Compound; Space group; Case; Functional; Volume [Å³ per atom]; experimental value
fcc Ir; -; -; PBEsol; 14.1; volume = 14.15 Å³/atom (diffraction)
tantalum niobium carbide Ta₃NbC₄; Cmmm; -1% strain applied along the [010] axis; MACE-MPA-0 (machine-learned potential); 11.2; -
GeSSe; P3m1; -; PET-MAD-S 1.6+D3(BJ) (machine-learned potential); 21.2; -
barium calcium titanium oxide BaCaTi₂O₆; P4/mmm; -; rigid-ion Morse (force field); 12.1; -
CuPt-ordered InGaAs₂; -; +1% strain applied along the [0001] axis; SevenNet-0+D3(BJ) (machine-learned potential); 25.8; -
InGaSeTe; P6̄m2; external pressure of 1 GPa; PBE+D3(BJ); 28.6; -
intermetallic WFe; Cmmm; -2% strain applied along the [001] axis; EAM (force field); 13.7; -
intermetallic In₃AgSn; Cm; -; PBE; 25.9; -
sodium lithium manganese oxide NaLiMn₂O₄; P2; -; PBEsol; 9.9; -
bilayer iridate Sr₃Ir₂O₇; Ccce; -; PBEsol; 13.0; -
hafnium titanium silicide HfTi₃Si₄; Pmmm; +1.5% biaxial strain parallel to (001); SevenNet-l3i5 (machine-learned potential); 15.6; -
Hf₅CN₄; R3̄m; +0.75% strain applied along the [11̄00] axis; PET-MAD-S 1.6 (machine-learned potential); 11.9; -